FeScGa$_2$O$_6$ [R3, rhombohedral]
functional: r²SCAN+U
remark: the magnetic order is undecided
max. atomic moment: 3.99 Bohr magnetons
magnetic polarization J: 0.00 T
energetic preference for ferromagnetism over the lowest-lying alternative ordering: 0.0 meV per magnetic atom

CaLa$_3$Zn$_4$Te$_2$ [R-3m, rhombohedral]
functional: r²SCAN
max. atomic moment: 0.11 Bohr magnetons
magnetic polarization J: 0.05 T
absolute DOS spin polarization at E$_F$: 5 %
energetic preference for ferromagnetism over the lowest-lying alternative ordering: 17 meV per magnetic atom

CrSiTe$_3$ (chromium silicon telluride) [R-3, rhombohedral]
functional: r²SCAN+rVV10
max. atomic moment: 3.20 Bohr magnetons
magnetic polarization J: 0.25 T
energetic preference for ferromagnetism over the lowest-lying alternative ordering: 1 meV per magnetic atom
experimental value: ordered moment 2.8 μB (rhombohedral van der Waals layered, single crystal, for Cr, 2 K, isothermal magnetization), saturation moment per atom 0.572 μB (single crystal, 2 K, SQUID magnetometry)

NiAs-type chromium(II) selenide [P6$_3$/mmc, hexagonal]
functional: r²SCAN+rVV10
max. atomic moment: 3.69 Bohr magnetons
magnetic polarization J: 1.23 T
absolute DOS spin polarization at E$_F$: 100 %
experimental value: ordered moment 2.9 μB (powder, for Cr, in the basal plane, neutron diffraction)